Simulation summary

Compound & Symmetry & Case & experimental value & Method & Remark & Result \\
\hline
CaZn2Sb2 & P-3m1 & - & volume = 25.50 Å³/atom (diffraction) & r²SCAN & - & mean atomic volume 26 Å3/atom \\
cubic spinel germanium(IV) nitride & - & +2% [110] uniaxial strain & - & LDA & doubtful & orientationally averaged effective hole mass (harmonic average) 0.884 m₀ \\
Sb2Te3 & - & sheet, -1.5% biaxial strain in its plane & - & GGA-PBEsol & - & CBM depth below vacuum 4.0 eV \\
NaLi2Te3 & P-62m & - & - & WC & doubtful: it includes the strain energy of another functional's geometry & enthalpy of formation -0.7 eV per atom \\
In4S3Te3 & C2/m & (100) in-plane biaxial strain of -1% & - & r2SCAN+rVV10 & - & mean atomic volume 28 Å3/atom \\
SbSe3 & P4/mmm & +3.6% [001]/[100] shear strain & - & PBEsol+D3+SOC & - & DOS near EF (about ±0.2 eV) 0.558 states/eV per atom \\
CSi3 & P-4m2 & - & - & GFN1-xTB (tight binding) & - & bulk modulus K 129 GPa \\
TiV3O6 & R3 & - & - & GGA-PBEsol & - & enthalpy of formation -2.5 eV per atom \\
Al2NP & P3m1 & (0001) in-plane biaxial strain of -1.2% & - & GGA-PBEsol & - & mean atomic volume 15 Å3/atom \\
smithsonite (ZnCO3) & R-3c & - & - & GGA-PBE & - & theoretical band-gap energy 3.6 eV \\
In3GaP2As2 & Cm & (001) in-plane biaxial strain of -2% & - & PET-MAD-S 1.6 (machine-learned potential) & - & mean atomic volume 25 Å3/atom \\
potassium hexabromoselenate & Fm-3m & - & - & GGA-PBEsol & - & me* 0.31 m₀ \\